Simulation summary

| formula | symmetry | system | functional | remark | result | observed |
|---|---|---|---|---|---|---|
| ZnSiN2 (zinc silicon nitride) | R3m | - | PBEsol | doubtful | static permittivity 10.9 | - |
| antifluorite dipotassium oxide(110) | - | thickness t = 4.5 Å | r²SCAN | - | mean distance to the nearest neighbour 2.560 Å; distance between the film's outermost nuclei 2.368 Å; shortest distance between two atoms 2.560 Å | - |
| Ge3N4 | I-43d | - | PET-OMat-S+D3(BJ) (machine-learned potential) | - | bulk modulus 187 GPa | Ge3N4 (Fd-3m): bulk modulus = 254 GPa (room-temperature compression curve) |
| CoPtSi2(010) | Pmc21 | thickness t = 11.8 Å | PBE | - | work function 4.55 eV | - |